Calculated properties

- SrMg2Pt (R3m, no. 160): DFT-r2SCAN mean atomic volume 26.3 A^3/atom
- NbMoPd (P4/nmm), +2% biaxial strain in the (001) plane, other dimensions held: DFT-PBEsol theoretical bandgap 0.00 eV
- BaRuAs (P4/nmm, no. 129), -2% biaxial strain in the (001) plane: LDA+SOC average DOS within approximately ±0.2 eV of the Fermi level 0.706 states/eV per atom
- M-type yttrium tantalate, +1% uniaxial strain along [100]: DFT-r2SCAN (remark: without LO-TO splitting) ω_max(Γ) 817 cm-1 [lab value: unstrained YTaO4 (C2/c): highest zone-centre phonon = 825 cm⁻¹ (powder, Raman at room temperature)]
- PtAu3 (Pmm2, no. 25): DFT (LDA) theoretical bandgap 0.00 eV
- HfZrV2Si2 (I4mm, no. 107): SCAN average DOS within approximately ±0.2 eV of the Fermi level 0.504 states/eV per atom
- In5GaP5Bi (Pmm2, no. 25): PET-MAD-S 1.6 (machine-learned potential) mean atomic volume 26.5 A^3/atom
- Hf4FeNi (P4/mmm, no. 123), on the lattice of Ti4FeNi: PET-OMat-S (machine-learned potential) lowest zone-centre optic mode frequency (negative when imaginary) 71.00 cm-1